At the revPBE level, RuNiGa2 (space group P4/mmm) (applied [100]–[001] shear of +4.5%) shows a total DOS at the Fermi energy of 0.361 states/eV per atom, a mean Fermi speed of 5.318 10⁵ m/s, a ΔE vs. the undeformed cell of 6.973 meV/atom and a τ of 3.428 GPa.
According to DFT (PBE), TaIrAl2 (space group I-4m2) (-2.4% uniaxial strain parallel to [110]) has a total DOS at the Fermi energy of 0.549 states/eV per atom and a mean Fermi speed of 3.582 10⁵ m/s.
At the WC level, Li2PdAl (space group F-43m) shows a total DOS at the Fermi energy of 0.377 states/eV per atom and a mean Fermi speed of 8.363 10⁵ m/s.
According to r2SCAN meta-GGA, MnPdAgIn (space group F-43m) has a total DOS at the Fermi energy of 0.343 states/eV per atom, a mean Fermi speed of 9.309 10⁵ m/s, a spin polarization ratio near the Fermi energy of -15.53 % and a maximum site-projected spin moment of 4.272 μ_B.
According to DFT-LDA, Ge2InGaTe5 (space group P3m1) (under 1 GPa pressure) has a total DOS at the Fermi energy of 0.374 states/eV per atom.
According to DFT (PBEsol), CoRuSi2Ge2 (space group R-3m) (lattice fixed to that of CoNiSi2Ge2) has a total DOS at the Fermi energy of 0.496 states/eV per atom.
At the DFT (PBE) level, InGaNAs (space group P3m1) (+1.2% uniaxial strain parallel to [1-100]) shows a total DOS at the Fermi energy of 0.344 states/eV per atom.
At the r2SCAN meta-GGA level, Ag5As (space group R32) shows a total DOS at the Fermi energy of 0.204 states/eV per atom.
According to DFT-LDA, NbSnS2Se2 (space group P-6m2) (under 6 GPa pressure) (remark: doubtful) has a total DOS at the Fermi energy of 0.435 states/eV per atom.
At the DFT-LDA level, NiPt (space group P-6m2) shows a total DOS at the Fermi energy of 1.771 states/eV per atom, a spin polarization ratio near the Fermi energy of -75.11 % and a maximum site-projected spin moment of 0.728 μ_B. Measurements on Ni0.5Pt0.5 (alloy, Fm-3m) find an ordered moment of 0.28 μB (for Ni, magnetic diffuse neutron scattering).
At the DFT (PBEsol) level, theta-TaN (space group P-6m2) shows a total DOS at the Fermi energy of 0.033 states/eV per atom and an energy difference ΔE with respect to the P-62m phase of 3.39 meV/atom.
At the DFT (PBE) level, NbSiC2 (space group P6_3mc) shows a total DOS at the Fermi energy of 0.448 states/eV per atom.
According to r2SCAN meta-GGA, bcc Mo has a total DOS at the Fermi energy of 0.555 states/eV per atom and a mean Fermi speed of 8.328 10⁵ m/s.
At the r2SCAN meta-GGA level, fcc Au shows a total DOS at the Fermi energy of 0.274 states/eV per atom and a mean Fermi speed of 14.26 10⁵ m/s.
At the DFT (PBE) level, hexagonal Ag2O shows a total DOS at the Fermi energy of 0.695 states/eV per atom and a mean Fermi speed of 3.495 10⁵ m/s.
According to DFT (PBE), Pb2BiVO6 (space group P4/mmm) (remark: not the ground state) has a total DOS at the Fermi energy of 0.117 states/eV per atom, a spin polarization ratio near the Fermi energy of 54.95 % and a maximum site-projected spin moment of 0.946 μ_B.